Compound & Space group & System & Theory & Remark & Result & experiment \\
\hline
Al$_{2}$B$_{4}$N$_{5}$As & R3 & neutral nitrogen vacancy (site 2 of 3), relative to the pure elements, supercell of 48 atoms & TM & doubtful: it includes the strain energy of another functional's geometry & formation enthalpy 4.67 eV & - \\
Sr-Rh-Au compound Sr$_{8}$RhAu$_{2}$ & C2/m & silver at the gold position, 1 of 6 replaced & r²SCAN+SOC & - & mean density of states in a window of roughly ±0.4 eV centred on E$_{F}$ 0.666 states/eV per atom & - \\
PdTl2Cl6 & Fm-3m & - & PBEsol & - & electron band mass 0.54 m_0 & - \\
MoIr3 & P63/mmc & - & PBEsol & - & average volume per atom 14.2 Å³/atom & volume = 14.29 Å³/atom (diffraction) \\